{"compound": "NiCu2Zn", "space_group": "P4/mmm", "system": "at 4.5 GPa", "measured": "NiCu2Zn (P4/mmm) at ambient pressure: volume = 12.01 Å³/atom (diffraction)", "method": "PET-OMAD-S (machine-learned potential)", "mean atomic volume [Å³/atom]": 11.1}
{"compound": "lead zirconate", "space_group": "P4mm", "method": "PBEsol", "ΔE (vs. I4/m phase) [meV atom⁻¹]": -49.35}
{"compound": "Pb2TiSnO6", "space_group": "P4/mmm", "method": "PBEsol", "remark": "doubtful", "electron band mass [m_0]": 0.70}
{"compound": "Ag2ClBr", "space_group": "R-3m", "method": "LDA", "mean atomic volume [Å³/atom]": 20.5}
{"compound": "K6TaNbSe8", "space_group": "R3", "method": "PET-MAD-S 1.6 (machine-learned potential)", "C44 [GPa]": 9.38, "Voigt-Reuss-Hill Poisson ratio ν_VRH": 0.327, "speed of sound (longitudinal, polycrystalline) [km s⁻¹]": 2.688, "shear sound speed (polycrystalline) [km s⁻¹]": 1.362, "Debye temperature from elastic constants [K]": 142.3}
{"compound": "Ta4WN5", "space_group": "P-6m2", "system": "under uniaxial strain of +1% in the [0001] direction", "method": "PBEsol", "calculated bandgap energy [eV]": 0.00}
{"compound": "Pb3Si3N8", "space_group": "R-3m", "method": "PBE", "density ρ [g/cm^3]": 8.151, "mean nearest-neighbour distance [Å]": 1.932, "length of lattice vector a [Å]": 6.127, "cell parameter along the c axis [Å]": 15.38, "mean distance between the lead site and the 6 closest atoms [Å]": 2.270}
{"compound": "AlGa3O6", "space_group": "R3", "method": "PBE", "formation energy from the elements [eV/atom]": -2.11}
{"compound": "MgZnSe2", "space_group": "R3m", "method": "PBEsol", "length of lattice vector a [Å]": 4.084, "cell parameter along the c axis [Å]": 20.13, "density ρ [g/cm^3]": 4.242, "mean nearest-neighbour distance [Å]": 2.473, "shortest Se–neighbor distance in the first coordination shell [Å]": 2.441, "maximum distance from Se to its first-shell neighbors [Å]": 2.577}
{"compound": "CoNi3Si8", "space_group": "Pm-3m", "system": "+1% biaxial strain in the (001) plane, other dimensions held", "method": "PBE", "remark": "doubtful", "density of states within about 0.4 eV of the Fermi energy [states/eV per atom]": 0.200}
{"compound": "Sb2Ba2CuO6", "space_group": "I4/mmm", "method": "r2SCAN", "remark": "doubtful: it includes the strain energy of another functional's geometry", "formation energy from the elements [eV/atom]": -1.70}
{"compound": "CoCuAl2", "space_group": "P4/mmm", "method": "PBE", "mean atomic volume [Å³/atom]": 12.5}
{"compound": "L10 NiFe", "system": "+1% (001) biaxial strain", "method": "r2SCAN", "calculated bandgap energy [eV]": 0.00}
{"compound": "NaLaHf2O6", "space_group": "P4/mmm", "system": "at 12 GPa", "method": "r2SCAN+SOC", "calculated smallest direct gap [eV]": 4.256}
{"compound": "YLaCl6", "space_group": "P-6", "system": "+1% (0001) biaxial strain", "method": "PBEsol", "electron band mass [m_0]": 2.40}
{"compound": "LaYN2", "space_group": "P4/mmm", "method": "r2SCAN", "remark": "doubtful", "density of states within about 0.2 eV of the Fermi energy [states/eV per atom]": 0.029}
{"compound": "Zn5S2Se3", "space_group": "I-4m2", "system": "+1.5% biaxial strain in the (100) plane, other dimensions held", "measured": "ZnS0.4Se0.6 (alloy, F-43m): band gap = 2.83 eV (film, optical transmittance)", "method": "HSE06", "calculated smallest direct gap [eV]": 2.373}
{"compound": "tantalum diselenide", "system": "two-dimensional structure, lattice parameters set to TaS2 values", "method": "PET-OMat-S (machine-learned potential)", "remark": "without LO-TO splitting", "highest optical phonon frequency at Γ [cm⁻¹]": 270}
{"compound": "manganese aluminum boride MAB phase", "system": "+1% [100] uniaxial strain, lateral dimensions fixed", "method": "PET-OMat-S (machine-learned potential)", "E_strain [meV atom⁻¹]": 1.207, "σ_uniaxial (tensile > 0) [GPa]": 4.179}
{"compound": "VMoSeTe3", "system": "two-dimensional structure, +2.4% in-plane biaxial strain", "method": "PBE", "remark": "doubtful", "workfunction [eV]": 5.11}
{"compound": "KScZr2O6", "space_group": "Amm2", "method": "MACE-MPA-0 (machine-learned potential)", "remark": "without LO-TO splitting", "highest optical phonon frequency at Γ [cm⁻¹]": 772}
{"compound": "MoNb7N8", "space_group": "Pmmm", "method": "MACE-MPA-0 (machine-learned potential)", "mean atomic volume [Å³/atom]": 11.0}
{"compound": "Ni2ZrTiO6", "space_group": "R3", "method": "PBE", "magnetization M [μB per atom]": 0.40}
{"compound": "Cd2Zn3S5", "space_group": "R3m", "method": "PBEsol", "mean atomic volume [Å³/atom]": 21.4}
{"compound": "In3GaSe4", "space_group": "P3m1", "system": "+1% (0001) biaxial strain", "method": "PBE+D3(BJ)", "mean atomic volume [Å³/atom]": 28.6}
{"compound": "LiICl2", "space_group": "R-3m", "method": "LDA", "mean atomic volume [Å³/atom]": 28.8}
{"compound": "cuprite cuprous oxide", "measured": "volume = 12.97 Å³/atom (diffraction)", "method": "PBEsol", "mean atomic volume [Å³/atom]": 12.6}
{"compound": "ScCd2InO5", "space_group": "P63/mmc", "method": "mBJ", "calculated smallest direct gap [eV]": 2.616}
{"compound": "RuVSi4", "space_group": "P4/mmm", "method": "PBEsol", "remark": "without LO-TO splitting", "highest optical phonon frequency at Γ [cm⁻¹]": 424}
{"compound": "silica", "space_group": "P6322", "measured": "SiO2 (P3221): volume = 12.56 Å³/atom (diffraction)", "method": "MACE-MPA-0 (machine-learned potential)", "mean atomic volume [Å³/atom]": 16.3}
{"compound": "Ti2SiGe", "space_group": "P2/m", "method": "PBEsol", "formation energy from the elements [eV/atom]": -0.57}
{"compound": "Ta3CN2", "space_group": "Pmm2", "method": "PET-OMAD-S (machine-learned potential)", "mean atomic volume [Å³/atom]": 11.5}